Simulation summary

With DFT-PBE, we obtain for trigonal Zr3Si5C8 (space group P3m1) (remark: without LO-TO splitting) a highest-frequency Γ mode without LO–TO splitting of 859 cm⁻¹.

With DFT-r2SCAN, we obtain for cubic MgIn (space group Pm-3m) (remark: without LO-TO splitting) a highest-frequency Γ mode without LO–TO splitting of 179 cm⁻¹.

Calculations on tetragonal YGaAl2N4 (space group P-42m) with HSEsol yield a computed direct gap E_g,dir of 3.821 eV.

With PBE+D3(BJ), we obtain for trigonal Te (space group P3121) (+1.5% shear strain between [1-100] and [0001]) (remark: without LO-TO splitting) a highest-frequency Γ mode without LO–TO splitting of 129 cm⁻¹. Experimentally, unstrained Te (trigonal, P3121) has a highest zone-centre phonon of 140 cm⁻¹ (300 K, Raman scattering).

With PBE+D3(BJ), we obtain for orthorhombic PAsO4 (space group Pnma) (-2.4% biaxial strain in the (001) plane) (remark: doubtful) an orientationally averaged effective hole mass (harmonic average) of 2.418 m_0.

With PBEsol+D3(BJ), we obtain for cubic Si3Sb4 (space group Fd-3m) a computed energy gap of 0.00 eV.

Calculations on tetragonal SrCaMoO4 (space group I4mm) with MACE-MPA-0 (machine-learned potential) yield a wavenumber of the lowest-lying optical phonon at the Brillouin zone centre (negative if imaginary) of -90.69 cm⁻¹.

Calculations on corundum-type In2O3 (space group R-3c) (+1% biaxial strain in the (11-20) plane) with HSE06@PBE yield a computed direct gap E_g,dir of 2.559 eV. Experimentally, unstrained In2O3 (Ia-3) has a band gap of 2.89 eV.